Computed values

Compound, Symmetry, System, Functional, Remark, Volume [Å³/atom], experimental value
triclinic C16H4Cl4N4, "P-1, #2", (001) plane strained biaxially by -0.5%, rVV10, -, 12.4, "unstrained C16H4Cl4N4 (P-1): volume 12.89 Å³/atom (296 K, diffraction)"
CoPd2Ni6, C2/m, -, DFT-PBEsol, -, 11.4, -
cubic barium bismuthate, "Pm-3m, #221", under an applied pressure of 3 GPa, DFT-PBEsol, -, 16.2, BaBiO3 (C2/m) at ambient pressure: volume 16.51 Å³/atom (diffraction)
Mg3Al2O6, R3m, -, rigid-ion Morse (force field), -, 10.5, -
tetragonal MgSc2Fe, "P4/mmm, #123", (001) plane strained biaxially by -1%, DFT (r2SCAN), -, 19.1, -
Zr8Cu2FeNi, P422, -, DFT (r2SCAN), -, 18.7, -
TaMo3, Immm, -1% uniaxial strain along [001], PET-OMAD-S (machine-learned potential), -, 15.8, -
cubic Ba2TiSnO6, "Fm-3m, #225", (001) plane strained biaxially by -0.75%, DFT-PBEsol, -, 13.1, -
monoclinic copper germanium selenide, "Cc, #9", -, vdW-DF2, -, 24.9, "volume 21.48 Å³/atom (293 K, diffraction)"
tetragonal MgV2O4, "I41/amd, #141", under an applied pressure of 10 GPa, N12, -, 9.7, MgV2O4 (Fd-3m) at ambient pressure: volume 10.66 Å³/atom (diffraction)
GaAlNSb, Cm, Cm order with 58% unlike pairs, DFT-PBEsol, -, 18.1, -
Ag3Zn6Ga2BO12, I222, +2.25% biaxial strain in the (010) plane, DFT (r2SCAN), -, 11.9, -
triclinic C12H12Br2Cl2CuN2, "P-1, #2", -, PET-OMat-S+D3(BJ) (machine-learned potential), -, 12.0, "volume 12.40 Å³/atom (111 K, diffraction)"
MnS2, P-3m1, -, r2SCAN+rVV10, -, 18.2, MnS2 (Pa-3): volume 18.76 Å³/atom (diffraction)
CsNiF3, Pm-3m, -, DFT-PBEsol, not the ground state, 14.4, CsNiF3 (P63/mmc): volume 17.60 Å³/atom (diffraction)
Co2CuSn, Fm-3m, -, AM05, -, 12.7, -
C15H10Te2, P-1, -, r2SCAN+D3(BJ), -, 11.7, -
MgCdGe, F-43m, +0.75% uniaxial strain along [111], r2SCAN+D3(BJ)-ATM+SOC, -, 21.7, -
tetragonal AgPtCuAl5, "P4mm, #99", under uniaxial strain of +0.75% in the [001] direction, EAM (force field), doubtful: it relaxed to a cell whose proportions differ from the given one's by over 8%, 15.7, -
hexagonal KScO2, "P63/mmc, #194", under an applied pressure of 10 GPa, DFT (r2SCAN), -, 12.7, -
hexagonal MnFe6Ge, "P-6m2, #187", -, DFT-PBEsol, doubtful, 10.7, -
tetragonal FeCo2Ga3, "P4/mmm, #123", -, PET-OMat-S (machine-learned potential), -, 12.0, -
tetragonal Hf2TaWCr8, "P-4m2, #115", -, hybrid DFT (HSE06), -, 13.7, -
rhombohedral PtV2Ge4, "R-3m, #166", -, MACE-MPA-0 (machine-learned potential), -, 16.9, -